DFT results

[AM05] ordered W0.5Mo0.5N in P63/mmc: average DOS within approximately ±0.2 eV of the Fermi level = 0.342 states/eV per atom
[LDA] Hf2S in P63/mmc, at 12 GPa (remark: doubtful: the average over energy may be far from the value at the Fermi level itself, and can even change the other way): average DOS within approximately ±0.2 eV of the Fermi level = 0.412 states/eV per atom
[vdW-DF2] La2NP in R-3m, -4.5% biaxial strain in (0001), no Poisson relaxation (remark: doubtful): average DOS within approximately ±0.2 eV of the Fermi level = 0.126 states/eV per atom
[rev-vdW-DF2] CdPbSe2 in P4mm: average DOS within approximately ±0.2 eV of the Fermi level = 0.174 states/eV per atom, mean Fermi speed = 5.355 10⁵ m/s
[PBE] MoNi4 in I4/m, +1% (001) biaxial strain: average DOS within approximately ±0.2 eV of the Fermi level = 1.051 states/eV per atom, energy relative to the unstrained structure = 1.519 meV atom⁻¹, average of the two in-plane principal stresses (tension taken as positive) = 2.312 GPa
[PBE] CoNi3Si4 in Pm: average DOS within approximately ±0.2 eV of the Fermi level = 0.292 states/eV per atom
[r2SCAN] NbRu2Al in P4/mmm: average DOS within approximately ±0.2 eV of the Fermi level = 0.281 states/eV per atom, mean Fermi speed = 4.672 10⁵ m/s
[PBEsol] RhRuZn2 in Fm-3m: average DOS within approximately ±0.2 eV of the Fermi level = 1.326 states/eV per atom, mean Fermi speed = 3.309 10⁵ m/s, degree of spin polarisation around E_F = -38.18 %, isotropic shear modulus μ (Hill approximation) = 71.63 GPa, E_Hill = 192.4 GPa, elastic modulus C11 = 243.0 GPa
[PBEsol] Ag2Cu2PF in P4mm: average DOS within approximately ±0.2 eV of the Fermi level = 0.099 states/eV per atom
[PBEsol] Sr2NbTiO6 in P4/mmm: average DOS within approximately ±0.2 eV of the Fermi level = 0.189 states/eV per atom
[PBEsol] Cu in Fm-3m, at 8 GPa: average DOS within approximately ±0.2 eV of the Fermi level = 0.288 states/eV per atom, mean Fermi speed = 11.12 10⁵ m/s, T_m = 1712 K; vs measured: Cu (ccp, Fm-3m) at ambient pressure: melting point = 1083 °C
[LDA] Ni4AgCuSn2 in P4/mmm, +1.5% shear strain between [100] and [001]: average DOS within approximately ±0.2 eV of the Fermi level = 0.612 states/eV per atom
[PBE] NiFe in R-3m, +1% (0001) biaxial strain: average DOS within approximately ±0.2 eV of the Fermi level = 0.893 states/eV per atom, mean Fermi speed = 3.453 10⁵ m/s, degree of spin polarisation around E_F = -54.56 %, largest atomic spin magnetic moment = 2.482 Bohr magnetons; vs measured: unstrained Fe0.5Ni0.5 (alloy, Fm-3m): ordered moment = 2.6 μB (for Fe, neutron diffraction and magnetometry)
[r2SCAN] alpha-tantalum: average DOS within approximately ±0.2 eV of the Fermi level = 1.231 states/eV per atom, mean Fermi speed = 6.361 10⁵ m/s
[revPBE] face-centered cubic silver: average DOS within approximately ±0.2 eV of the Fermi level = 0.281 states/eV per atom, mean Fermi speed = 13.79 10⁵ m/s, isotropic shear modulus μ (Hill approximation) = 24.76 GPa, E_Hill = 67.22 GPa, elastic modulus C11 = 96.47 GPa, elastic modulus C12 = 69.67 GPa; vs measured: shear modulus = 30.3 GPa (fcc), Young's modulus = 83 GPa (bulk reference value), C11 = 120 GPa (fcc, single crystal, 298 K), C12 = 92 GPa (cubic, single crystal, 298 K, adiabatic)
[r2SCAN] CuCd in Pm-3m, +0.5% (001) biaxial strain: average DOS within approximately ±0.2 eV of the Fermi level = 0.249 states/eV per atom, mean Fermi speed = 14.53 10⁵ m/s, energy relative to the unstrained structure = 0.403 meV atom⁻¹, average of the two in-plane principal stresses (tension taken as positive) = 0.626 GPa
[optB88-vdW] PtPd2Ni3Si3 in Pm, -1% (001) biaxial strain: average DOS within approximately ±0.2 eV of the Fermi level = 0.238 states/eV per atom, energy relative to the unstrained structure = 1.399 meV atom⁻¹, average of the two in-plane principal stresses (tension taken as positive) = -1.690 GPa
[PBE] NaAuB2Te4 in I422: average DOS within approximately ±0.2 eV of the Fermi level = 0.236 states/eV per atom
[LDA] Fe2PtNi in Cmmm, -2% uniaxial strain parallel to [001]: average DOS within approximately ±0.2 eV of the Fermi level = 0.711 states/eV per atom, mean Fermi speed = 3.833 10⁵ m/s, degree of spin polarisation around E_F = -34.77 %, largest atomic spin magnetic moment = 2.645 Bohr magnetons
[PBEsol] Pt2Sb3 in P63/mmc (remark: doubtful): average DOS within approximately ±0.2 eV of the Fermi level = 0.593 states/eV per atom
[r2SCAN] hcp Ni in P63/mmc: average DOS within approximately ±0.2 eV of the Fermi level = 1.428 states/eV per atom, degree of spin polarisation around E_F = -80.10 %, largest atomic spin magnetic moment = 0.807 Bohr magnetons; vs measured: Ni (Fm-3m): ordered moment = 0.6 μB (for Ni, reduced to saturation at 0 K)
[r2SCAN] CaCu5-type YCo5: average DOS within approximately ±0.2 eV of the Fermi level = 1.165 states/eV per atom, degree of spin polarisation around E_F = -78.01 %, largest atomic spin magnetic moment = 1.752 Bohr magnetons; vs measured: ordered moment = 1.72 μB (for Co, polarized neutron diffraction)
[RPBE] ZrW2Mo in P2/m, +3% [001]/[010] shear strain: average DOS within approximately ±0.2 eV of the Fermi level = 0.820 states/eV per atom, mean Fermi speed = 4.733 10⁵ m/s, energy relative to the unstrained structure = 3.678 meV atom⁻¹, stress in shear = 2.180 GPa
[PBEsol] ordered Sn0.5Ge0.5 in I212121, -2.4% (001) biaxial strain: average DOS within approximately ±0.2 eV of the Fermi level = 0.057 states/eV per atom, energy relative to the unstrained structure = 9.531 meV atom⁻¹, average of the two in-plane principal stresses (tension taken as positive) = -2.224 GPa
[PBEsol+SOC] ordered Sn0.3Ge0.3Si0.4 in Imm2, +1.5% uniaxial strain parallel to [010]: average DOS within approximately ±0.2 eV of the Fermi level = 0.106 states/eV per atom, energy relative to the unstrained structure = 1.515 meV atom⁻¹, σ_uniaxial (tensile > 0) = 1.187 GPa
[vdW-DF-C09] B2NAs in C2/m, -1% (001) biaxial strain: average DOS within approximately ±0.2 eV of the Fermi level = 0.136 states/eV per atom
[PBEsol] MAX-phase Mo2GaC, -1.2% (11-20) biaxial strain: average DOS within approximately ±0.2 eV of the Fermi level = 0.547 states/eV per atom, energy relative to the unstrained structure = 4.476 meV atom⁻¹, average of the two in-plane principal stresses (tension taken as positive) = -4.546 GPa
[PBE] iridium disulfide (IrS2) in Pnnm: average DOS within approximately ±0.2 eV of the Fermi level = 0.794 states/eV per atom
[PBE+D3(BJ)] CeBiSe2Cl2 in P4mm: average DOS within approximately ±0.2 eV of the Fermi level = 1.207 states/eV per atom, degree of spin polarisation around E_F = 87.65 %, largest atomic spin magnetic moment = 0.846 Bohr magnetons
[PBEsol] Sr2ZrNbO6 in I4/m, -1.2% (100) biaxial strain: average DOS within approximately ±0.2 eV of the Fermi level = 0.237 states/eV per atom
[LDA] TaMoP2Cl2 in P-6m2, external pressure of 1 GPa: average DOS within approximately ±0.2 eV of the Fermi level = 0.651 states/eV per atom
[RPBE] TaNbSe5 in I4mm: average DOS within approximately ±0.2 eV of the Fermi level = 0.541 states/eV per atom